Relaxed structures from a DFT study of W on Cd's site in CdS (F-43m)

They can include metastable forms and reference structures, such as a clean host or a free molecule. Learned potentials proposed many of the starting structures, and made any amorphous part.

A periodic cell (Cd63S64W, charge +1, atomic moments summing to 2.4 μB), relaxed in r2SCAN:
128
Lattice="-11.755 0 11.755 0 11.755 11.755 -11.755 11.755 0" pbc="T T T"
Cd -8.818 8.832 0.033
Cd -2.938 0.029 2.943
Cd -5.882 2.941 2.941
Cd -8.814 5.874 2.94
Cd -2.933 5.865 2.935
Cd -11.722 8.829 2.944
Cd -5.862 8.797 2.945
Cd -8.759 11.71 2.999
Cd -11.765 14.688 2.957
S -4.403 4.398 4.406
S -7.345 7.337 4.41
S -10.281 10.281 4.43
S -13.211 13.21 4.417
Cd -8.812 2.941 5.87
Cd -5.876 5.87 5.879
Cd -14.688 8.819 5.883
Cd -8.807 8.796 5.896
Cd -2.943 8.798 5.864
Cd -11.747 11.75 5.908
Cd -5.878 11.75 5.877
Cd -14.696 14.697 5.886
Cd -8.816 14.697 5.893
S -4.406 7.339 7.349
S -16.164 13.216 7.348
S -13.219 16.163 7.348
S -7.349 4.398 7.352
S -10.29 7.329 7.357
S -13.225 10.279 7.355
S -7.344 10.28 7.35
S -10.282 13.226 7.355
Cd -8.815 0.029 8.814
Cd -14.695 5.889 8.816
Cd -8.819 5.864 8.823
Cd -17.629 8.82 8.823
Cd -11.751 8.816 8.821
Cd -5.888 8.798 8.814
Cd -0.029 8.834 8.819
Cd -3 11.712 8.753
Cd -14.69 11.757 8.821
Cd -8.817 11.75 8.818
Cd -17.626 14.696 8.816
Cd -11.758 14.693 8.822
Cd -5.893 14.698 8.816
Cd -14.693 17.631 8.818
Cd -8.823 17.637 8.824
S -10.301 4.375 10.303
S -13.224 7.342 10.287
S -7.352 7.331 10.293
S -16.157 10.28 10.286
S -10.285 10.282 10.287
S -4.419 10.285 10.287
S -19.098 13.209 10.298
S -13.223 13.222 10.288
S -7.352 13.226 10.284
S -16.163 16.162 10.29
S -10.284 16.16 10.286
S -13.213 19.108 10.296
W -11.767 0.081 11.744
Cd -2.931 8.836 11.727
Cd -5.905 11.752 11.749
Cd -20.559 14.685 11.746
Cd -11.755 5.892 11.755
Cd -14.69 8.816 11.759
Cd -8.82 8.816 11.751
Cd -17.605 11.751 11.762
Cd -11.755 11.754 11.755
Cd -14.689 14.693 11.752
Cd -8.82 14.693 11.759
Cd -2.959 14.696 11.768
Cd -17.627 17.635 11.761
Cd -11.753 17.615 11.757
S -13.076 22.187 13.095
S -13.207 4.375 13.21
S -16.155 7.33 13.22
S -10.285 7.342 13.224
S -19.085 10.283 13.229
S -13.224 10.282 13.224
S -7.352 10.279 13.225
S -22.096 13.058 13.175
S -16.157 13.226 13.228
S -10.286 13.222 13.224
S -4.41 13.209 13.214
S -19.117 16.145 13.225
S -13.225 16.16 13.225
S -7.345 16.161 13.222
S -16.137 19.129 13.215
S -10.293 19.105 13.218
Cd -8.816 5.887 14.693
Cd -11.759 8.816 14.689
Cd -5.881 8.82 14.688
Cd -14.693 11.75 14.692
Cd -8.819 11.758 14.689
Cd -17.619 14.697 14.694
Cd -11.751 14.694 14.689
Cd -14.687 17.636 14.687
S -13.218 19.125 16.142
S -16.141 22.043 16.143
S -13.218 7.331 16.157
S -16.162 10.28 16.164
S -10.284 10.279 16.157
S -19.095 13.241 16.172
S -13.227 13.227 16.156
S -7.344 13.215 16.164
S -22.038 16.147 16.15
S -16.16 16.177 16.158
S -10.288 16.162 16.165
S -19.101 19.106 16.163
Cd -8.821 8.82 17.628
Cd -11.761 11.752 17.602
Cd -14.695 14.698 17.616
Cd -23.505 17.636 17.638
Cd -17.633 17.637 17.632
Cd -11.759 17.636 17.627
Cd -17.632 23.506 17.633
S -13.224 10.284 19.086
S -16.172 13.242 19.093
S -10.296 13.209 19.095
S -19.106 16.177 19.107
S -13.229 16.15 19.112
S -22.048 19.128 19.127
S -16.165 19.106 19.102
S -19.123 22.043 19.123
Cd -11.741 14.697 20.545
S -16.152 16.15 22.038
S -19.126 19.127 22.05
S -13.182 13.083 22.078
S -22.177 22.189 22.184
Cd -17.638 17.637 23.506

A periodic cell (Cd63S64W, charge +3, atomic moments summing to 0.8 μB), relaxed in r2SCAN:
128
Lattice="-11.755 0 11.755 0 11.755 11.755 -11.755 11.755 0" pbc="T T T"
Cd -5.88 5.88 0
Cd -3.017 3.019 0.102
Cd -8.752 8.745 0.092
Cd -3.008 0.092 3.015
Cd -5.9 2.956 2.958
Cd -8.8 5.854 2.957
Cd -2.958 5.904 2.957
Cd -11.655 8.726 3.028
Cd -5.857 8.799 2.957
Cd -8.741 11.656 3.02
Cd -0.118 3.057 3.058
S -4.403 4.402 4.407
S -7.35 7.345 4.408
S -10.303 10.296 4.429
S -13.204 13.207 4.431
Cd -5.877 0 5.877
Cd -8.801 2.954 5.854
Cd -2.955 2.954 5.902
Cd -5.878 5.876 5.878
Cd -14.696 8.827 5.903
Cd -8.799 8.799 5.901
Cd -2.957 8.8 5.855
Cd -5.88 11.759 5.877
Cd -8.815 14.69 5.907
Cd -11.751 11.755 5.953
S -10.297 7.342 7.345
S -4.405 7.345 7.349
S -7.345 10.292 7.345
S -16.165 13.214 7.346
S -13.214 16.164 7.345
S -7.352 4.402 7.35
S -13.231 10.279 7.36
S -10.277 13.229 7.362
Cd -8.745 0.092 8.74
Cd -11.639 3.055 8.698
Cd -0.103 8.727 8.728
Cd -3.023 11.653 8.731
Cd -5.856 2.956 8.799
Cd -14.699 5.907 8.824
Cd -8.799 5.903 8.799
Cd -2.955 5.855 8.8
Cd -17.614 8.822 8.821
Cd -11.747 8.825 8.823
Cd -5.9 8.798 8.799
Cd -8.821 11.748 8.826
Cd -14.688 11.764 8.826
Cd -11.763 14.688 8.825
Cd -5.9 14.694 8.822
Cd -8.816 17.611 8.826
S -10.306 4.428 10.299
S -7.346 7.343 10.294
S -13.233 7.36 10.28
S -16.155 10.28 10.281
S -10.286 10.285 10.287
S -4.426 10.295 10.299
S -19.086 13.206 10.299
S -13.224 13.222 10.287
S -7.356 13.229 10.281
S -10.278 16.149 10.281
S -16.166 16.162 10.294
S -13.206 19.078 10.299
Cd -8.743 3.015 11.655
Cd -3.004 8.744 11.664
Cd -8.822 8.827 11.748
Cd -14.689 14.686 11.747
Cd -5.877 5.879 11.756
Cd -11.756 5.955 11.755
Cd -14.69 8.827 11.763
Cd -17.57 11.755 11.757
Cd -11.756 11.756 11.755
Cd -5.943 11.756 11.754
Cd -8.822 14.687 11.764
Cd -11.755 17.561 11.756
W -11.753 23.495 11.757
S -22.186 13.042 13.036
S -13.094 22.207 13.046
S -13.206 4.43 13.212
S -16.166 7.344 13.217
S -10.279 7.36 13.231
S -19.086 10.295 13.213
S -13.225 10.285 13.224
S -7.356 10.28 13.23
S -16.155 13.229 13.23
S -10.287 13.222 13.224
S -4.424 13.207 13.213
S -19.12 16.146 13.232
S -13.232 16.149 13.23
S -7.344 16.162 13.218
S -16.149 19.117 13.232
S -10.303 19.078 13.215
Cd -8.813 5.907 14.685
Cd -11.764 8.826 14.687
Cd -5.896 8.822 14.689
Cd -14.691 11.747 14.685
Cd -8.823 11.764 14.685
Cd -17.614 14.693 14.687
Cd -11.748 14.688 14.685
Cd -14.697 17.61 14.684
S -19.12 13.237 16.147
S -13.234 13.229 16.149
S -13.249 19.117 16.146
S -16.148 22.031 16.148
S -13.215 7.343 16.167
S -16.166 10.293 16.166
S -10.28 10.279 16.151
S -7.345 13.214 16.166
S -22.014 16.158 16.158
S -16.17 16.166 16.163
S -10.297 16.163 16.167
S -19.098 19.102 16.164
Cd -11.753 5.886 17.64
Cd -8.815 8.826 17.607
Cd -11.76 11.755 17.557
Cd -14.698 14.689 17.603
Cd -17.634 17.637 17.632
Cd -11.76 17.64 17.626
S -13.208 10.297 19.082
S -16.15 13.238 19.117
S -10.307 13.206 19.081
S -19.098 16.167 19.102
S -13.253 16.156 19.108
S -22.017 19.119 19.12
S -16.168 19.102 19.101
S -19.116 22.03 19.117
S -16.148 16.147 22.033
S -19.118 19.118 22.034
S -13.078 13.037 22.235
S -22.172 22.206 22.22

A periodic cell (Cd26S27W, charge +4), relaxed in HSE06 with forces of up to 0.11 eV/Å left:
54
Lattice="-8.8163 0 8.8163 0 8.8163 8.8163 -8.8163 8.8163 0" pbc="T T T"
Cd -5.773 5.774 0.139
Cd -3.104 3.104 0.167
Cd -5.875 2.94 2.943
Cd -2.946 5.873 2.946
Cd -3.055 0.149 3.057
Cd -0.163 3.093 3.091
Cd -8.674 5.762 3.056
Cd -5.745 8.668 3.072
S -4.405 4.393 4.41
S -7.359 7.357 4.433
S -10.262 10.262 4.433
Cd -8.653 3.089 5.728
Cd -3.09 8.662 5.728
Cd -5.751 0.148 5.754
Cd -0.142 5.769 5.767
Cd -2.939 2.94 5.878
Cd -11.731 5.916 5.901
Cd -5.87 5.871 5.872
Cd -8.811 8.816 5.937
Cd -5.912 11.74 5.907
S -10.283 7.345 7.349
S -7.347 10.282 7.348
S -7.363 4.425 7.367
S -4.429 7.358 7.362
S -13.198 10.261 7.369
S -10.266 13.196 7.365
Cd -5.725 3.09 8.656
Cd -3.046 5.77 8.676
Cd -8.815 5.943 8.816
Cd -11.695 8.816 8.822
Cd -5.937 8.818 8.811
Cd -8.815 11.702 8.818
W -8.81 17.603 8.819
S -16.369 10.07 10.076
S -10.101 16.338 10.103
S -10.267 4.427 10.267
S -7.346 7.345 10.285
S -13.201 7.358 10.274
S -10.284 10.282 10.286
S -4.43 10.262 10.266
S -13.214 13.233 10.31
S -7.361 13.195 10.272
Cd -5.9 5.916 11.73
Cd -8.82 8.817 11.695
Cd -11.725 11.739 11.723
S -10.272 7.36 13.202
S -13.229 10.323 13.221
S -7.366 10.26 13.203
S -16.138 13.235 13.232
S -10.312 13.228 13.221
S -13.22 16.146 13.222
S -13.237 13.237 16.136
S -16.342 16.336 16.346
S -10.067 10.062 16.381

A periodic cell (Cd26S27W, charge +3, net moment 1 μB), relaxed in HSE06 with forces of up to 0.17 eV/Å left:
54
Lattice="-8.8163 0 8.8163 0 8.8163 8.8163 -8.8163 8.8163 0" pbc="T T T"
Cd -3.014 3.021 0.108
Cd -5.816 5.813 0.096
Cd -5.871 2.943 2.944
Cd -2.948 5.877 2.943
Cd -2.999 0.099 3.009
Cd -8.72 5.804 3.016
Cd -5.804 8.72 3.017
Cd -0.117 3.055 3.051
S -4.405 4.399 4.41
S -7.358 7.351 4.422
S -10.263 10.272 4.425
Cd -5.811 0.099 5.806
Cd -8.699 3.054 5.764
Cd -0.097 5.806 5.8
Cd -3.021 8.716 5.792
Cd -2.942 2.943 5.876
Cd -11.748 5.907 5.9
Cd -5.868 5.875 5.874
Cd -8.81 8.819 5.922
Cd -5.888 11.743 5.903
S -10.286 7.346 7.347
S -7.341 10.283 7.35
S -7.364 4.419 7.356
S -4.416 7.354 7.356
S -13.214 10.269 7.358
S -10.266 13.207 7.354
Cd -5.807 3.015 8.711
Cd -2.999 5.813 8.722
Cd -8.816 5.928 8.815
Cd -11.72 8.819 8.817
Cd -5.912 8.82 8.815
Cd -8.815 11.718 8.817
W -8.814 17.614 8.819
S -16.309 10.094 10.084
S -10.167 16.327 10.099
S -10.267 4.421 10.277
S -7.344 7.346 10.286
S -13.214 7.355 10.279
S -10.289 10.283 10.285
S -4.416 10.269 10.277
S -13.226 13.222 10.286
S -7.361 13.206 10.282
Cd -5.883 5.907 11.731
Cd -8.822 8.82 11.71
Cd -11.747 11.742 11.726
S -10.273 7.354 13.213
S -13.225 10.3 13.223
S -7.366 10.271 13.211
S -16.135 13.232 13.233
S -10.314 13.229 13.217
S -13.222 16.16 13.224
S -13.222 13.223 16.161
S -10.134 10.088 16.373
S -16.281 16.326 16.352

A periodic cell (Cd26S27W, charge +2, net moment 2 μB), relaxed in HSE06 with forces of up to 0.18 eV/Å left:
54
Lattice="-8.8163 0 8.8163 0 8.8163 8.8163 -8.8163 8.8163 0" pbc="T T T"
Cd -2.981 2.987 0.069
Cd -5.836 5.844 0.062
Cd -5.872 2.945 2.945
Cd -2.944 5.879 2.945
Cd -2.975 0.066 2.977
Cd -0.066 2.987 2.979
Cd -8.753 5.838 2.984
Cd -5.836 8.759 2.982
S -4.406 4.404 4.41
S -7.351 7.352 4.417
S -10.275 10.276 4.416
Cd -5.836 0.066 5.836
Cd -8.752 2.982 5.839
Cd -0.061 5.844 5.836
Cd -2.984 8.757 5.834
Cd -2.942 2.946 5.874
Cd -11.744 5.895 5.888
Cd -5.872 5.877 5.873
Cd -8.815 8.823 5.904
Cd -5.891 11.753 5.89
S -10.286 7.345 7.346
S -7.345 10.286 7.348
S -7.355 4.415 7.355
S -4.415 7.353 7.354
S -13.215 10.275 7.356
S -10.277 13.215 7.354
Cd -5.839 2.983 8.749
Cd -2.978 5.844 8.755
Cd -8.816 5.912 8.815
Cd -11.728 8.823 8.817
Cd -5.904 8.824 8.815
Cd -8.816 11.738 8.816
W -8.814 17.616 8.819
S -16.293 10.153 10.154
S -10.165 16.278 10.168
S -10.277 4.417 10.279
S -7.346 7.346 10.286
S -13.215 7.354 10.282
S -10.285 10.286 10.286
S -4.415 10.275 10.278
S -13.226 13.221 10.287
S -7.351 13.214 10.281
Cd -5.888 5.896 11.741
Cd -8.818 8.824 11.727
Cd -11.745 11.752 11.74
S -10.279 7.354 13.218
S -13.224 10.296 13.225
S -7.355 10.275 13.218
S -16.158 13.223 13.223
S -10.291 13.218 13.228
S -13.222 16.159 13.223
S -13.222 13.222 16.16
S -10.152 10.149 16.302
S -16.279 16.279 16.284

A periodic cell (Cd26S27W, charge +1, net moment 3 μB), relaxed in HSE06:
54
Lattice="-8.8163 0 8.8163 0 8.8163 8.8163 -8.8163 8.8163 0" pbc="T T T"
Cd -2.961 2.947 0.014
Cd -5.878 5.897 0.038
Cd -2.943 0.037 2.948
Cd -5.874 2.945 2.939
Cd -8.777 5.895 2.944
Cd -2.931 5.854 2.933
Cd -5.829 8.765 2.991
Cd -8.83 11.76 2.961
S -4.406 4.395 4.41
S -7.341 7.337 4.438
S -10.277 10.277 4.42
Cd -2.989 8.77 5.823
Cd -5.872 0.037 5.869
Cd -2.939 2.947 5.88
Cd -11.75 5.892 5.884
Cd -5.88 5.853 5.888
Cd -0.034 5.898 5.877
Cd -8.812 8.819 5.895
Cd -5.888 11.764 5.888
S -4.424 7.341 7.346
S -7.346 10.286 7.35
S -7.361 4.377 7.361
S -10.283 7.341 7.351
S -13.218 10.276 7.355
S -10.279 13.223 7.352
W -8.822 0.068 8.812
Cd -5.862 2.94 8.804
Cd -8.817 5.888 8.815
Cd -2.934 5.899 8.784
Cd -11.742 8.819 8.819
Cd -5.891 8.82 8.812
Cd -8.815 11.754 8.816
S -10.16 16.292 10.178
S -10.269 4.378 10.273
S -13.2 7.338 10.292
S -7.349 7.342 10.281
S -16.198 10.127 10.256
S -10.285 10.287 10.283
S -4.411 10.275 10.28
S -13.217 13.236 10.273
S -7.348 13.219 10.286
Cd -5.885 5.893 11.746
Cd -8.821 8.821 11.736
Cd -11.747 11.763 11.742
S -10.286 7.34 13.203
S -13.225 10.306 13.224
S -7.353 10.276 13.215
S -16.171 13.236 13.233
S -10.28 13.236 13.215
S -13.225 16.173 13.224
Cd -8.801 11.765 14.664
S -10.255 10.148 16.187
S -13.233 13.237 16.174
S -16.276 16.294 16.284

A periodic cell (Cd26S27W, net moment 4 μB), relaxed in HSE06:
54
Lattice="-8.8163 0 8.8163 0 8.8163 8.8163 -8.8163 8.8163 0" pbc="T T T"
Cd -8.784 5.856 2.934
Cd -5.858 2.902 2.954
Cd -2.955 5.907 2.951
S -4.407 4.396 4.409
S -7.345 7.349 4.396
S -10.274 10.274 4.386
Cd -2.958 2.904 5.864
Cd -8.815 2.976 5.881
Cd -11.761 5.901 5.872
Cd -5.86 5.906 5.867
Cd -0.033 5.856 5.882
Cd -8.812 8.82 5.87
S -7.339 4.438 7.34
S -10.288 7.355 7.346
S -4.385 7.352 7.348
S -7.339 10.274 7.342
S -10.296 13.171 7.337
S -13.255 10.271 7.36
Cd -11.743 2.972 8.813
Cd -5.889 2.973 8.816
Cd -8.817 5.899 8.816
W -17.626 8.818 8.821
Cd -11.766 8.82 8.82
Cd -5.866 8.821 8.812
Cd -8.816 11.738 8.816
Cd -11.74 14.68 8.79
Cd -5.892 14.677 8.841
S -16.24 10.265 10.224
S -10.157 16.163 10.173
S -10.293 4.438 10.293
S -13.245 7.351 10.286
S -7.343 7.356 10.287
S -10.291 10.274 10.291
S -4.375 10.272 10.275
S -13.22 13.234 10.288
S -7.333 13.171 10.298
Cd -14.719 8.845 11.736
Cd -11.7 17.611 11.706
Cd -8.822 2.978 11.753
Cd -5.872 5.902 11.758
Cd -8.821 8.821 11.762
Cd -11.76 11.754 11.758
S -10.286 7.351 13.239
S -13.224 10.28 13.225
S -7.357 10.273 13.25
S -16.156 13.234 13.228
S -10.292 13.233 13.222
S -13.223 16.201 13.224
Cd -11.728 8.849 14.714
Cd -14.69 11.755 14.689
Cd -14.748 17.61 14.742
S -10.202 10.258 16.234
S -13.227 13.233 16.16
S -16.29 16.161 16.275

A periodic cell (Cd26S27W, charge -2), relaxed in HSE06 with forces of up to 0.11 eV/Å left:
54
Lattice="-8.8163 0 8.8163 0 8.8163 8.8163 -8.8163 8.8163 0" pbc="T T T"
Cd -5.859 2.95 2.925
Cd -8.815 5.916 2.91
S -4.395 4.42 4.393
S -7.339 7.353 4.408
S -10.279 10.277 4.4
Cd -2.929 2.952 5.858
Cd -11.758 5.894 5.869
Cd -5.875 5.88 5.875
Cd -8.815 8.823 5.873
Cd -5.888 11.772 5.887
S -7.339 4.388 7.34
S -10.275 7.339 7.349
S -4.405 7.353 7.339
S -13.211 10.287 7.332
S -10.279 13.234 7.335
S -7.35 10.286 7.352
W -8.811 0.055 8.794
Cd -14.709 5.922 8.804
Cd -8.809 5.862 8.807
Cd -2.901 5.924 8.818
Cd -11.748 8.832 8.803
Cd -5.873 8.824 8.815
Cd -14.681 11.741 8.824
Cd -8.814 11.781 8.812
S -10.119 16.3 10.131
S -16.252 10.179 10.175
S -10.273 4.384 10.276
S -7.348 7.34 10.276
S -13.212 7.361 10.279
S -10.277 10.293 10.278
S -4.397 10.275 10.282
S -13.21 13.244 10.267
S -7.336 13.232 10.28
Cd -11.734 5.888 11.73
Cd -8.805 8.833 11.748
Cd -17.605 11.736 11.75
Cd -11.747 11.772 11.745
Cd -11.703 17.593 11.707
Cd -5.869 5.894 11.755
Cd -14.687 8.835 11.753
S -10.28 7.359 13.211
S -13.224 10.325 13.224
S -7.329 10.288 13.209
S -16.169 13.241 13.228
S -10.277 13.243 13.212
S -13.217 16.19 13.217
Cd -8.801 5.93 14.714
Cd -11.754 8.836 14.683
Cd -8.82 11.748 14.672
Cd -14.72 17.611 14.718
S -10.183 10.197 16.242
S -13.226 13.238 16.167
S -16.29 16.305 16.302
Cd -11.753 11.74 17.609

A periodic cell (Cd26S27W, charge -1, net moment 1 μB), relaxed in HSE06 with forces of up to 0.20 eV/Å left:
54
Lattice="-8.8163 0 8.8163 0 8.8163 8.8163 -8.8163 8.8163 0" pbc="T T T"
Cd -5.883 2.947 2.936
Cd -8.824 5.92 2.91
S -4.41 4.404 4.407
S -7.345 7.351 4.411
S -10.289 10.28 4.411
Cd -2.938 2.949 5.877
Cd -11.762 5.889 5.875
Cd -5.881 5.879 5.877
Cd -8.819 8.821 5.88
Cd -5.892 11.779 5.887
S -7.348 4.396 7.338
S -4.413 7.35 7.34
S -13.223 10.282 7.338
S -10.287 13.231 7.344
S -10.283 7.336 7.351
S -7.349 10.286 7.352
W -8.819 0.011 8.817
Cd -14.728 5.924 8.807
Cd -8.819 5.86 8.814
Cd -2.911 5.921 8.823
Cd -11.76 8.821 8.81
Cd -5.876 8.822 8.817
Cd -14.712 11.734 8.819
Cd -8.818 11.778 8.814
S -16.277 10.183 10.178
S -10.161 16.288 10.159
S -10.292 4.397 10.289
S -13.222 7.35 10.29
S -7.353 7.338 10.277
S -10.285 10.286 10.277
S -4.411 10.283 10.29
S -13.226 13.233 10.258
S -7.346 13.231 10.287
Cd -5.877 5.886 11.749
Cd -14.706 8.832 11.745
Cd -8.818 8.822 11.749
Cd -17.625 11.74 11.746
Cd -11.752 11.777 11.736
Cd -11.729 17.621 11.728
Cd -11.755 5.881 11.752
S -10.291 7.353 13.221
S -13.231 10.318 13.219
S -7.348 10.28 13.221
S -16.18 13.237 13.226
S -10.28 13.238 13.214
S -13.227 16.182 13.22
Cd -8.811 5.921 14.718
Cd -11.757 8.835 14.693
Cd -8.834 11.743 14.694
Cd -14.722 17.62 14.714
S -13.232 13.237 16.182
S -10.181 10.181 16.263
S -16.296 16.292 16.283
Cd -11.748 11.74 17.621

A periodic cell (Cd26S27W), relaxed in HSE06:
54
Lattice="-8.8163 0 8.8163 0 8.8163 8.8163 -8.8163 8.8163 0" pbc="T T T"
W -8.811 8.813 0
Cd -5.874 2.94 2.94
Cd -8.815 5.896 2.925
Cd -5.882 8.815 2.934
S -4.409 4.406 4.409
S -7.344 7.346 4.414
S -10.285 10.28 4.408
Cd -8.819 2.925 5.896
Cd -2.941 2.945 5.876
Cd -11.754 5.887 5.878
Cd -5.875 5.881 5.88
Cd -8.819 8.824 5.877
Cd -2.935 8.816 5.882
Cd -5.886 11.766 5.884
S -7.347 4.406 7.349
S -10.284 7.344 7.348
S -4.409 7.348 7.349
S -13.224 10.281 7.347
S -7.348 10.282 7.348
S -10.284 13.221 7.349
Cd -11.739 2.927 8.813
Cd -5.897 2.924 8.822
Cd -14.71 5.9 8.813
Cd -8.817 5.881 8.816
Cd -11.755 8.825 8.813
Cd -5.879 8.824 8.817
Cd -8.817 11.765 8.815
Cd -11.735 14.719 8.824
S -16.265 10.173 10.187
S -10.165 16.263 10.173
S -10.284 4.407 10.285
S -13.219 7.348 10.288
S -7.348 7.345 10.285
S -10.284 10.283 10.285
S -4.404 10.277 10.286
S -13.225 13.223 10.275
S -7.345 13.218 10.287
Cd -8.813 2.926 11.738
Cd -11.75 11.766 11.746
Cd -11.732 17.624 11.735
Cd -11.755 5.881 11.755
Cd -5.879 5.887 11.752
Cd -8.816 8.825 11.755
S -10.286 7.349 13.222
S -13.224 10.298 13.224
S -7.346 10.28 13.226
S -16.17 13.224 13.224
S -10.278 13.221 13.226
S -13.224 16.175 13.225
Cd -8.813 5.9 14.71
Cd -14.714 17.625 14.715
S -13.223 13.224 16.17
S -10.185 10.175 16.267
S -16.277 16.26 16.279

A periodic cell (Cd26S27W, net moment 2 μB), relaxed in HSE06:
54
Lattice="-8.8163 0 8.8163 0 8.8163 8.8163 -8.8163 8.8163 0" pbc="T T T"
Cd -5.886 5.897 0.029
Cd -2.936 0.028 2.942
Cd -5.874 2.943 2.938
Cd -8.783 5.891 2.942
Cd -2.934 5.86 2.932
Cd -5.826 8.77 2.995
Cd -8.834 11.759 2.963
S -4.406 4.395 4.41
S -7.342 7.337 4.434
S -10.282 10.274 4.419
Cd -2.991 8.774 5.82
Cd -5.879 0.028 5.876
Cd -2.941 2.946 5.88
Cd -11.751 5.89 5.883
Cd -5.879 5.86 5.888
Cd -0.029 5.896 5.879
Cd -8.811 8.816 5.89
Cd -5.886 11.761 5.888
S -4.419 7.341 7.348
S -7.346 10.281 7.349
S -7.358 4.379 7.361
S -10.283 7.341 7.351
S -13.22 10.272 7.351
S -10.277 13.221 7.353
W -8.823 0.099 8.81
Cd -8.816 5.886 8.816
Cd -2.925 5.901 8.792
Cd -11.745 8.816 8.82
Cd -5.888 8.816 8.812
Cd -8.815 11.75 8.817
Cd -14.68 11.752 8.807
Cd -2.961 11.76 8.827
S -10.142 16.3 10.165
S -10.272 4.379 10.274
S -13.206 7.339 10.289
S -7.348 7.341 10.283
S -16.201 10.134 10.258
S -10.285 10.281 10.284
S -4.409 10.27 10.284
S -13.218 13.235 10.272
S -7.351 13.217 10.284
Cd -5.882 5.889 11.748
Cd -8.822 8.817 11.741
Cd -11.748 11.761 11.742
S -10.286 7.339 13.206
S -13.225 10.311 13.224
S -7.348 10.272 13.216
S -16.171 13.234 13.231
S -10.281 13.234 13.217
S -13.224 16.176 13.225
Cd -8.797 11.766 14.661
S -10.254 10.157 16.185
S -13.231 13.236 16.173
S -16.294 16.301 16.297

A periodic cell (Cd26S27W, net moment 4 μB), relaxed in HSE06 with forces of up to 0.11 eV/Å left:
54
Lattice="-8.8163 0 8.8163 0 8.8163 8.8163 -8.8163 8.8163 0" pbc="T T T"
Cd -8.806 5.896 2.911
Cd -2.94 5.868 2.934
Cd -5.871 8.802 2.95
S -4.406 4.387 4.41
S -7.347 7.332 4.417
S -10.274 10.265 4.402
Cd -11.759 5.888 5.875
Cd -5.875 5.868 5.883
Cd -0.01 5.896 5.905
Cd -8.808 8.815 5.883
Cd -2.943 8.807 5.865
Cd -11.763 11.732 5.875
S -7.346 4.392 7.348
S -4.406 7.335 7.35
S -7.343 10.284 7.347
S -10.294 13.192 7.338
S -10.283 7.339 7.351
S -13.239 10.263 7.36
W -8.811 0.133 8.826
Cd -8.816 5.875 8.816
Cd -11.753 8.815 8.823
Cd -5.878 8.816 8.809
Cd -14.69 11.763 8.83
Cd -8.815 11.759 8.817
Cd -11.717 14.717 8.809
Cd -5.916 14.717 8.82
S -10.156 16.227 10.17
S -10.286 4.393 10.285
S -13.225 7.334 10.282
S -7.348 7.341 10.282
S -16.179 10.254 10.284
S -10.287 10.284 10.287
S -4.392 10.266 10.274
S -13.206 13.244 10.28
S -7.335 13.195 10.297
Cd -11.712 17.619 11.716
Cd -5.874 5.888 11.756
Cd -8.823 8.816 11.75
Cd -5.868 11.734 11.759
Cd -17.626 11.768 11.767
Cd -11.758 11.763 11.754
S -10.284 7.332 13.217
S -13.224 10.288 13.224
S -7.356 10.267 13.233
S -16.163 13.243 13.241
S -10.286 13.242 13.208
S -13.224 16.184 13.224
Cd -14.692 11.764 14.693
Cd -8.827 11.767 14.682
Cd -14.738 17.617 14.732
S -10.261 10.246 16.175
S -13.241 13.243 16.167
S -16.294 16.226 16.279
Cd -11.758 11.763 17.615

A periodic cell (Cd26S27W, charge +1, net moment 1 μB), relaxed in HSE06:
54
Lattice="-8.8163 0 8.8163 0 8.8163 8.8163 -8.8163 8.8163 0" pbc="T T T"
Cd -2.938 2.949 0.025
Cd -5.871 5.869 0.033
Cd -2.935 0.029 2.943
Cd -5.872 2.945 2.945
Cd -2.94 5.876 2.939
Cd -0.032 2.959 2.951
Cd -8.784 5.872 2.95
Cd -5.87 8.787 2.951
S -4.407 4.407 4.409
S -7.351 7.346 4.419
S -10.275 10.283 4.414
Cd -5.881 0.028 5.873
Cd -2.944 2.946 5.873
Cd -8.784 2.959 5.865
Cd -11.753 5.897 5.884
Cd -5.876 5.875 5.878
Cd -0.031 5.873 5.866
Cd -8.816 8.826 5.891
Cd -2.945 8.787 5.868
Cd -5.881 11.756 5.888
S -4.414 7.347 7.348
S -10.287 7.351 7.347
S -13.224 10.282 7.35
S -7.342 10.283 7.348
S -10.275 13.213 7.348
S -7.357 4.41 7.355
Cd -5.88 2.948 8.794
Cd -8.817 5.906 8.815
Cd -2.943 5.871 8.785
Cd -11.749 8.826 8.813
Cd -5.884 8.827 8.817
Cd -8.816 11.745 8.816
W -8.814 17.612 8.819
S -16.275 10.161 10.171
S -10.186 16.267 10.168
S -10.274 4.411 10.279
S -13.216 7.348 10.287
S -7.345 7.351 10.285
S -10.289 10.283 10.285
S -4.408 10.283 10.285
S -13.225 13.223 10.278
S -7.354 13.212 10.287
Cd -5.88 5.897 11.746
Cd -8.818 8.826 11.74
Cd -11.753 11.755 11.743
S -10.279 7.348 13.216
S -13.223 10.283 13.226
S -7.356 10.282 13.22
S -16.161 13.225 13.226
S -10.287 13.224 13.223
S -13.223 16.178 13.225
S -13.221 13.223 16.17
S -10.17 10.162 16.283
S -16.26 16.266 16.284
